1. orthorhombic Pt2Cu5Ge (space group Pbam, no. 55), (100) surface plane, thickness t = 13.1 Å: HSE06 calculated band gap 0.0 eV
2. zircon-type LuCrO4: HSE06 (remark: doubtful) calculated band gap 1.3 eV
3. SrMnTeO6 (space group P312), (11-20) surface, 7.6 Å film: HSE06 calculated band gap 3.0 eV
4. PtSnMoS6 (space group P312), sheet, 3 layers: r²SCAN calculated band gap 0.2 eV
5. monoclinic RbO2F2 (space group C2/m, no. 12), (100) surface plane, thickness t = 6.7 Å: HSE06 calculated band gap 0.0 eV
6. tetragonal Hf2MoPd (space group P4/mmm, no. 123), (110) surface plane, thickness t = 4.7 Å: MS1 calculated band gap 0.0 eV
7. tetragonal CdZn2SSe2 (space group I-4m2, no. 119): HSE06 calculated band gap 2.1 eV
8. tetragonal PdPb2 (space group I4/mcm, no. 140), (100) surface plane, thickness t = 17.2 Å: HISS calculated band gap 0.0 eV [observed: bulk PdPb2 (I4/mcm): band gap 0 eV (a metal, no gap)]
9. Cr2PdTe6 (space group P-31m), sheet, 2 layers: HSE06 calculated band gap 0.0 eV
10. orthorhombic CaAu2Al (space group Pnma, no. 62), (100) surface plane, thickness t = 11.2 Å: HSE06 calculated band gap 0.0 eV
11. CaFeNiAs2, (100) surface slab, thickness ≈ 8 Å, Sb substituted for the outermost As: r²SCAN calculated band gap 0.0 eV
12. rhombohedral Pt2Ag3 (space group R-3m, no. 166): HSE06 calculated band gap 0.0 eV
13. orthorhombic ZrNb2Pt (space group Ama2, no. 40): HSE06 calculated band gap 0.0 eV
14. tetragonal TaMo (space group P4mm, no. 99): HSE06 calculated band gap 0.0 eV
15. tetragonal lithium hexafluorostannate (space group P42/mnm, no. 136), (001) surface plane, thickness t = 18.4 Å: HSE06 calculated band gap 7.7 eV
16. trigonal Cs2ThI6 (space group P-3m1, no. 164), (0001) surface plane, thickness t = 6.8 Å: HISS calculated band gap 4.6 eV